Simulation summary

lithium niobite (LiNbO2), -3.6% strain applied along the [0001] axis | PBEsol | lattice parameter along the a axis: 2.900 Å | c-axis length: 10.01 Å | mass density: 6.008 g/cm³ | mean nearest-neighbor separation: 2.076 Å | d_min(Li–first shell): 2.062 Å | largest Li–ligand distance in the first coordination shell: 2.062 Å [experiment: unstrained LiNbO2 (P63/mmc): a = 2.9, c = 10.46 Å (experimental value quoted from earlier work)]
FePt2Pd (#123) | PBEsol (remark: not the ground state) | lowest optical phonon frequency at Γ (imaginary shown as negative): 104.6 1/cm
baddeleyite-type HfO2 | MACE-MPA-0 (machine-learned potential) | formation energy from the elements: -3.73 eV atom⁻¹ [experiment: formation enthalpy = -1117 kJ/mol (298 K)]
RbH (#194) | PBE | volume per atom: 33.0 Å³ per atom [experiment: RbH (Fm-3m): volume = 27.50 Å³/atom (diffraction)]
TbAu2In (Fm-3m) | LDA | average DOS within approximately ±0.2 eV of the Fermi level: 2.470 states/eV per atom | ⟨vF⟩: 1.502 10⁵ m/s | spin polarization near EF: -82.50 % | maximum atom-resolved spin moment: 5.838 μ_B
GeSiC2 (#25) | PBEsol | formation energy from the elements: 0.63 eV atom⁻¹
TiO2 (P3221), -1.5% biaxial strain in the (0001) plane | PBEsol (remark: doubtful) | directional harmonic mean hole mass ⟨1/mh*⟩⁻¹: 1.682 m_0 [experiment: unstrained TiO2 (anatase, I41/amd): hole mass = 0.8 m_e]
Pb5Ge3Si2 (#8) | PBE | average DOS within approximately ±0.2 eV of the Fermi level: 0.168 states/eV per atom
Sc2TaNbO8 (#5) | SevenNet-l3i5 (machine-learned potential) | bulk modulus: 141 GPa
matlockite PbFCl | PBE | electron band mass: 0.44 m_0
Hf4ZrC2N3 (#44) | LDA | average DOS within approximately ±0.2 eV of the Fermi level: 0.246 states/eV per atom
WMoO5 (#38) | LDA | volume per atom: 12.8 Å³ per atom
BaCaTi2O6 (P4/mmm) | PBE (remark: doubtful) | directional harmonic mean hole mass ⟨1/mh*⟩⁻¹: 1.762 m_0
TaVRe (Imma) | PET-OMAD-S (machine-learned potential) (remark: without LO-TO splitting) | highest-frequency Γ mode without LO–TO splitting: 394 1/cm
Lu2Sc2Si3 (#187), pressurized to 6 GPa | PW91 | average DOS within approximately ±0.2 eV of the Fermi level: 0.656 states/eV per atom
In2PI (#156), pressurized to 3 GPa | LDA | average DOS within approximately ±0.4 eV of the Fermi level: 0.237 states/eV per atom